Simulation summary

ZrTiS2Se2 (P3m1, No. 156)
functional: PBE+D3(BJ)
atomic volume: 21.1 A^3/atom

Sr2PdO3 (Immm), +2.4% biaxial strain in the (001) plane
functional: DFT (PBE)
a-axis length: 3.672 Å
lattice parameter b: 4.129 Å
c: 12.75 Å
D_calc: 5.663 g cm⁻³
average nearest-neighbor distance: 2.188 Å
shortest bond length from Sr to its first coordination sphere: 2.450 Å
expt.: Sr2PdO3 (Immm): a = 3.544, b = 3.97, c = 12.84 Å (diffraction, on the paper's own axes); unstrained Sr2PdO3 (Immm): density 6.06 g/cm³ (X-ray density, X-ray powder diffraction)

WReS2Te2 (P-6m2, No. 187), with the lattice vectors of VReS2Te2
functional: PBE+D3(BJ)
average nearest-neighbor distance: 2.555 Å
⟨dNN⟩ (W site, 6-fold coordination): 2.421 Å

Cs2RbF3 (I4/mmm, No. 139), biaxial ε∥ = -1.2%, (110) plane
functional: DFT (PBE)
static εr: 10.5